According to GGA-PBE, TiAlNb5Ru7 in Amm2 (+3% uniaxial strain along [010]) has a computed energy band gap of 0.00 eV. According to GGA-PBEsol, a 2D slab of BiSbTe3 has a VBM depth below vacuum of 5.27 eV. According to GGA-PBEsol, MnFeCoNi5 in Pmm2, no. 25 has a D(E) averaged from about 0.2 eV below to about 0.2 eV above EF of 0.822 states/eV per atom, a spin polarization around the Fermi energy of -15.63 % and a maximum atom-resolved spin moment of 3.084 μ_B. According to GGA-PBE, YSc2InN4 in I4/mmm, no. 139 has an electron band mass of 0.33 m₀. At the PET-MAD-S 1.6 (machine-learned potential) level, YScAlN3 in C2/m, no. 12 shows a V/N of 11.6 Å3/atom. At the GGA-PBEsol level, YPt2Si2 in I4/mmm, no. 139 shows a V/N of 16.8 Å3/atom. At the GGA-PBEsol level, FeCo2Pd in P-6m2, no. 187 (remark: doubtful) shows a D(E) averaged from about 0.2 eV below to about 0.2 eV above EF of 1.149 states/eV per atom. According to PET-OMat-S (machine-learned potential), ZrTi3Si4 in Pm has a V/N of 15.7 Å3/atom. According to rev-vdW-DF2, CdSnSeTe in P-6m2, no. 187 has a heat of formation of -0.14 eV/atom. At the GGA-PBE level, SnS2 in P4_2/mnm, no. 136 (remark: without LO-TO splitting) shows a highest-frequency Γ mode without LO–TO splitting of 337 1/cm. Measurements on SnS2 (P-3m1) find a highest zone-centre phonon of 339 cm⁻¹ (single crystal, room-temperature far-infrared reflectivity). According to GGA-PBEsol, SiGe in P63mc (-1.5% biaxial strain in the (11-20) plane) has a frequency of the lowest Γ-point optical mode (negative values denote imaginary frequencies) of 49.11 1/cm. At the vdW-DF level, Sr2LaRuO6 in R-3, no. 148 shows a hole eff. mass (directional harmonic avg.) of 3.954 m₀ and a maximum atom-resolved spin moment of 1.938 μ_B. According to r²SCAN, MnFeB8 in P2/m, no. 10 has a magnetic moment of 0.05 μ_B/atom. According to r²SCAN, LaAs in P6_3/mmc, no. 194 (initial structure: NiAs type) has an incompressibility of 65 GPa. In experiments on LaAs (Fm-3m), the bulk modulus is 92 GPa. At the PBE+D3(BJ) level, SnTiS2Se2 in P3m1, no. 156 (in the unit cell of SnNbS2Se2) shows a D(E) averaged from about 0.2 eV below to about 0.2 eV above EF of 0.480 states/eV per atom. At the GGA-PBE level, hexagonal close-packed Ru (pressure: 6 GPa) shows a V/N of 13.5 Å3/atom. Experiment gives Ru (P63/mmc) at ambient pressure a volume of 13.55 Å³/atom (diffraction).